First-principles data

| compound | symmetry | case | theory | remark | result | observed |
|---|---|---|---|---|---|---|
| orthorhombic ordered PtHg0.25Zn0.75 | Pmmm, orthorhombic | (100) face, a different cut | r2SCAN | - | surface energy 1.22 J/m² | - |
| 2H-LiTaSe2 | - | temperature: 300, bands: hse06, carriers: holes, doping: 19 | r²SCAN's bands fitted to HSE06's (with spin-orbit coupling) | - | band gap of the bands used, in HSE06 with spin-orbit coupling 0.99 eV | - |
| trigonal thallium fluoride (TlF) | P-3m1, trigonal | - | rev-vdW-DF2 | - | density 7.03 g/cm³; energy above competing phases 44 meV/atom | TlF (Pbcm): density = 8.23 g/cm³ (277 K) |
| orthorhombic indium antimonide (InSb) | Pbam, orthorhombic | (100) face | r²SCAN+rVV10 | - | surface energy 0.41 J/m² | - |
| tetragonal As2 Mg1 Si1 | P-42c, tetragonal | (101) face | r2SCAN | - | surface energy 0.81 J/m² | - |
| tetragonal ordered CdSn0.5Si0.5As2 | I-4, tetragonal | - | r²SCAN+rVV10 | - | bulk modulus 64 GPa | - |
| hexagonal C1 P1 Ta2 | P6_3/mmc, hexagonal | - | r2SCAN | - | volume 13.5 Å³ per atom | - |
| hexagonal aluminum boride (Al3B8) | P6/mmm, hexagonal | - | r2SCAN | - | bulk modulus 184 GPa | - |
| tetragonal niobium vanadium silicide (NbV2Si) | P4_2/mmc, tetragonal | spin-orbit: if heavy | r²SCAN with the coupling to phonons | - | Sommerfeld coefficient γ in r2SCAN, with any correction for spin-orbit coupling 22.39 mJ/(mol K²) | - |
| monoclinic Al1 As1 O4 | P2/c, monoclinic | - | HSE06 | - | calculated band gap 4.68 eV | - |
| CaRhIr | P4122 | (101) surface | r2SCAN | - | surface energy 1.62 J/m² | - |
| Pd6HfO8 | Fm-3m | - | r²SCAN with the gap of HSE06, with independent particles | - | film's extinction coefficient k at 248 nm 1.43; film's refractive index n at 248 nm 2.08 | - |
| orthorhombic Al1 As3 Mg1 Si1 | C222_1, orthorhombic | (011) face | r2SCAN | - | surface energy 0.77 J/m² | - |
| cubic As4 Br6 Cd1 Hg6 | Pa-3, cubic | - | r²SCAN+rVV10 | - | density 7.29 g/cm³; energy above competing phases -22 meV/atom; cohesive energy 2.04 eV/atom | - |
| trigonal sodium cobalt platinum telluride (Na2Co2PtTe6) | P-31m, trigonal | - | r2SCAN | - | magnetic moment 0.00 μB per atom | - |
| cubic nickel beryllium silicide (Ni2BeSi) | Fm-3m, cubic | - | r2SCAN | - | formation energy -0.52 eV per atom | - |
| orthorhombic ordered Ge0.75Si0.25O2 | Pmmm, orthorhombic | - | HSE06 | - | calculated least direct gap 4.42 eV; calculated band gap with spin-orbit coupling 4.42 eV | - |
| orthorhombic strontium copper oxide (SrCu6O4) | Pban, orthorhombic | - | r²SCANh | - | calculated band gap 1.85 eV | - |
| tetragonal Fe3Rh intermetallic | I4/mmm, tetragonal | - | revTPSS | the magnetic order is undecided | largest atomic moment 2.46 μB; magnetisation 0.70 T; size of the spin polarisation at Fermi level 1 % | Fe0.75Rh0.25 (alloy): saturation moment per atom = 2.39 μB (0 K) |
| cubic lanthanum platinum selenide (LaPt3Se4) | Pm-3n, cubic | - | r²SCAN+rVV10 | - | volume 21.6 Å³ per atom | - |
| monoclinic lithium manganese antimonide (Li3Mn3Sb2) | Cm, monoclinic | - | r2SCAN | - | density 5.25 g/cm³; energy above competing phases 167 meV/atom; cohesive energy 2.75 eV/atom; states at Fermi level 0.31 per eV per atom | - |
| triclinic Cl4 Ga2 O1 | P-1, triclinic | - | HSE06 | - | calculated least direct gap 4.64 eV | - |
| ZnSiO3 ilmenite | - | - | r²SCAN, of the electrons alone, at long wavelengths | - | birefringence 0.025; refractive index 1.881 | ZnSiO3 (amorphous): refractive index = 1.65 (at 589 nm) |
| tetragonal ordered Ge0.25Si0.75 | I-42d, tetragonal | - | r2SCAN | - | density 3.14 g/cm³; energy above competing phases 6 meV/atom; cohesive energy 4.46 eV/atom | - |
| trigonal ordered Mg0.8Cd0.2Se0.1S0.9 | P3m1, trigonal | (11-20) face | r2SCAN | - | surface energy 0.56 J/m² | - |
| rhombohedral Ge1 O6 Pb1 Ti2 | R3, rhombohedral | - | r2SCAN | - | static dielectric constant 28.2 | - |
| Fe3Ga2Sn | P-6m2 | - | r2SCAN | - | density 7.37 g/cm³; cohesive energy 3.89 eV/atom; states at Fermi level 0.424 per eV per atom | - |
| Ba3Sc2IrO9 | Immm | - | r2SCAN | - | density 6.69 g/cm³; energy above competing phases 11 meV/atom; cohesive energy 5.98 eV/atom | - |
| BaPt | Fm-3m | - | HSE06 | - | volume 33.1 Å³ per atom | BaPt (P63/mmc): volume = 30.01 Å³/atom (293 K, diffraction) |
| trigonal thallium silver sulfide (TlAg3S2) | P-3m1, trigonal | - | r2SCAN | - | density 6.38 g/cm³; energy above competing phases 55 meV/atom; cohesive energy 2.94 eV/atom | - |
| monoclinic scandium hafnium nitride (ScHf5N5) | C2/m, monoclinic | - | anisotropic Eliashberg theory in r²SCAN | - | superconducting temperature by anisotropic Eliashberg theory in r2SCAN 2.3 K | - |
| monoclinic platinum telluride (Pt2Te13) | P2_1/m, monoclinic | - | r²SCAN+rVV10 | - | magnetic moment 0.00 μB per atom | - |